Gadox (Gd₂O₂S), +0.75% biaxial strain in the (11-20) plane by r2SCAN => largest local magnetic moment (spin contribution) 6.753 μB; vs expt.: unstrained Gd2O2S (P-3m1): ordered moment 6.78 μB (powder, for Gd, 1.8 K, magnetisation plateau above 12 T)
Zr₂TiVS₈ in P-3m1, at 2 GPa by SCAN => largest local magnetic moment (spin contribution) 1.248 μB
VSnPtTe₆ in Cm by HSE06 => largest local magnetic moment (spin contribution) 1.987 μB
BaLaNiSbO₆ in Cm, at 8 GPa by HSE06 => largest local magnetic moment (spin contribution) 1.727 μB
C₁₆H₂₈CuN₂O₂ in C2/c, -2.25% biaxial strain in the (100) plane by rVV10 => largest local magnetic moment (spin contribution) 0.540 μB, strain energy per atom 0.271 meV/atom, average in-plane normal stress (+ tensile, − compressive) -0.359 GPa
Ca₃NiMnO₆ in R-3c, -2.4% biaxial strain in the (11-20) plane by TASK (remark: not the ground state) => largest local magnetic moment (spin contribution) 2.945 μB; vs expt.: unstrained Ca3NiMnO6 (R-3c): ordered moment 2.2 μB (for Mn, neutron powder diffraction)
FePbTeO₆ in P312 by r2SCAN (remark: doubtful) => largest local magnetic moment (spin contribution) 1.791 μB, density of states within about 0.2 eV of the Fermi energy 0.287 states/eV per atom, spin polarization ratio near the Fermi energy 93.95 %
VBO₃ in R-3 by r2SCAN (remark: not the ground state) => largest local magnetic moment (spin contribution) 1.833 μB
KFeO₆Br in P312, at 5 GPa by PBEsol+SOC => largest local magnetic moment (spin contribution) 1.652 μB, largest orbital moment magnitude on any atom 0.001 μB
DyCsSe₂ in R-3m by HISS => largest local magnetic moment (spin contribution) 4.853 μB
Na₂MnSnO₄ in P2/m, spins alternating (100) planes by HSE06 => largest local magnetic moment (spin contribution) 4.565 μB
SrGdF₅ in P4/mmm by PBEsol+SOC => largest local magnetic moment (spin contribution) 6.751 μB, largest orbital moment magnitude on any atom 0.014 μB
Sr₂ReCdO₆ in Fm-3m by r²SCAN+D3(BJ) => largest local magnetic moment (spin contribution) 0.454 μB
FeBi2F8 in C2/m, +1.5% biaxial strain in the (001) plane by LDA => largest local magnetic moment (spin contribution) 3.610 μB
CrZn in P4/nmm, spins up-up-down-down by PBEsol => largest local magnetic moment (spin contribution) 0.000 μB, total energy with respect to the solution started from parallel spins 0.000 meV per Cr atom, density of states within about 0.4 eV of the Fermi energy 0.691 states/eV per atom
Ca₂OsBiO₆ in R-3, -2% biaxial strain in the (0001) plane by r2SCAN => largest local magnetic moment (spin contribution) 2.140 μB, median optical transition energy 5.226 eV, strain energy per atom 10.56 meV/atom, average in-plane normal stress (+ tensile, − compressive) -5.940 GPa
thortveitite-type Mn₂V₂O₇, -2.4% biaxial strain in the (001) plane, other dimensions held by WC+U => largest local magnetic moment (spin contribution) 4.374 μB; vs expt.: unstrained Mn2V2O7 (alpha, triclinic, P-1): ordered moment 5.19 μB (single crystal, for Mn, 4 K, single-crystal neutron diffraction refinement)
SrCu3Si4O12 in Im-3 by HSE06 => largest local magnetic moment (spin contribution) 0.739 μB
Ca₂MnBr₆ in R-3 by HLE17 => largest local magnetic moment (spin contribution) 4.604 μB
HgCr₂O₄ in I4₁/amd, -3% biaxial strain in the (100) plane, other dimensions held by r2SCAN => largest local magnetic moment (spin contribution) 2.383 μB, average in-plane normal stress (+ tensile, − compressive) -13.30 GPa; vs expt.: HgCr2O4 (Fd-3m): ordered moment 1.74 μB (for Cr, assuming a single magnetic phase, at a low temperature, by neutron diffraction, on a polycrystal)
Li2FeBr5 in Cm by HSE06 => largest local magnetic moment (spin contribution) 3.972 μB
Mn2CoAl in F-43m, +1.5% biaxial strain in the (110) plane by PBEsol (remark: doubtful) => largest local magnetic moment (spin contribution) 2.501 μB, strain energy per atom 6.033 meV/atom, average in-plane normal stress (+ tensile, − compressive) 5.662 GPa
SrMnBi2 in I-4m2, at 6 GPa by rVV10 => largest local magnetic moment (spin contribution) 3.433 μB; vs expt.: SrMnBi2 (I4/mmm): ordered moment 3.75 μB (for Mn, at 10 K, by neutron diffraction, on a single crystal)
Ba2CoPtN in P4/mmm, on the lattice of Ca2CoPtN by TM (remark: doubtful) => largest local magnetic moment (spin contribution) 0.098 μB
CdMoF₆ in R-3, -0.8% biaxial strain in the (0001) plane by r²SCAN+rVV10 => largest local magnetic moment (spin contribution) 1.276 μB, strain energy per atom 0.201 meV/atom, average in-plane normal stress (+ tensile, − compressive) -0.314 GPa
Sc₄CoCu₃ in P4/mmm, -1.2% biaxial strain in the (001) plane by LDA (remark: doubtful) => largest local magnetic moment (spin contribution) 0.123 μB, strain energy per atom 1.799 meV/atom
ScCrO₄ in I4₁/amd, started as I41/amd by PBEsol (remark: doubtful: differences from other cells or methods may come from unequal k-meshes, smearings or other settings) => largest local magnetic moment (spin contribution) 0.719 μB
C₆H₁₄Cl₄CoN₂ in P2₁/c by SCAN+rVV10 => largest local magnetic moment (spin contribution) 2.577 μB
PuCo₂ in Fd-3m by r2SCAN => largest local magnetic moment (spin contribution) 4.458 μB
KUCuS3 in Cmcm by HSE06 => largest local magnetic moment (spin contribution) 1.869 μB
GdAgOSe in P4/nmm, on the lattice of LaAgOSe by HLE17 => largest local magnetic moment (spin contribution) 6.595 μB
Cr3Zn3O8 in R-3m, spins up-up-down by MS1 => largest local magnetic moment (spin contribution) 2.626 μB, total energy with respect to the solution started from parallel spins 23.15 meV per Cr atom